{"compound": "N3Ti2Zr", "space_group": "No. 164", "system": "uniaxial ε_[0001] = +1.5%, ε_⊥ = 0", "method": "PET-OMAD-S (machine-learned potential)", "strain energy [meV/atom]": 2.736, "applied uniaxial stress (σ > 0 for tension) [GPa]": 5.763}
{"compound": "CoPt2Ni", "space_group": "Cmmm", "system": "+1.5% biaxial strain in the (100) plane, other dimensions held", "method": "PBE", "remark": "not the ground state", "DOS within ~0.4 eV of E_F [states/eV per atom]": 1.536, "largest on-site spin moment [μ_B]": 1.927}
{"compound": "BrClHf2N2", "system": "free-standing 2D crystal", "method": "PBEsol", "remark": "doubtful", "E_vac − E_CBM [eV]": 4.10}
{"compound": "potassium niobium oxide", "space_group": "No. 99", "system": "uniaxial ε_[100] = +2.4%, ε_⊥ = 0", "method": "r²SCAN+D3(BJ)", "remark": "without LO-TO splitting", "top zone-centre optical mode [cm⁻¹]": 598, "observed": "unstrained KNbO3 (orthorhombic perovskite, Amm2): highest zone-centre phonon = 600 cm⁻¹ (ceramic, 300 K, Raman)"}